Simulation summary

Mg2H2Se (P-3m1) by HSE06 hybrid DFT → volume 14.0 Å³/atom
Li2Zn2Ge (I41/amd) by GGA-PBE → volume 16.7 Å³/atom
K2TiMoO6 (R3m) by r2SCAN meta-GGA → volume 12.4 Å³/atom
Li3BiBrCl5 (P1) by GGA-PBEsol → volume 23.1 Å³/atom
Li2CoH4 (I4/mmm) by r2SCAN meta-GGA → volume 7.1 Å³/atom
MoTe4Br (P-1) by rev-vdW-DF2 → volume 30.2 Å³/atom
LaNi2Sn2 (P4/nmm) by r2SCAN meta-GGA → volume 20.3 Å³/atom
In6Te2Se7 (P31m) by GGA-PBE → volume 31.9 Å³/atom
HfCd (P4/nmm) by r2SCAN meta-GGA → volume 21.3 Å³/atom
CsIn(CO3)2 (R-3) by HSE06 hybrid DFT → volume 15.3 Å³/atom
Rb3Sb2Cl9 (P-3m1) by r²SCAN+rVV10 → volume 30.7 Å³/atom
Cs2LiBiO4 (I-4) by r2SCAN meta-GGA → volume 20.4 Å³/atom
full-Heusler Ru2TiGe by r2SCAN meta-GGA → volume 13.8 Å³/atom
RbNaSiF6 (F-43m) by r2SCAN meta-GGA → volume 14.5 Å³/atom
PtGeS (P213) by r2SCAN meta-GGA → volume 17.1 Å³/atom
BaAuSi (Immm) by r2SCAN meta-GGA → volume 27.6 Å³/atom
LaYb3Pd4 (Im-3m) by r2SCAN meta-GGA → volume 21.8 Å³/atom
BaCuP (P-6m2) by r2SCAN meta-GGA → volume 23.2 Å³/atom
Ti3O5F2 (I-4m2) by vdW-DF3-opt2 → volume 12.3 Å³/atom
FeRuP8 (C2) by r2SCAN meta-GGA → volume 15.3 Å³/atom
BaAgCuGeSe4 (I-4) by r2SCAN meta-GGA → volume 25.7 Å³/atom
NaSiBO4 (P63) by r²SCAN+rVV10 → volume 10.1 Å³/atom; vs experimental value: volume = 10.25 Å³/atom (diffraction)
SnNb2CCl2 (P-3m1) by r²SCAN+rVV10 → volume 19.2 Å³/atom
TiMoSn (Cmcm) by r2SCAN meta-GGA → volume 17.6 Å³/atom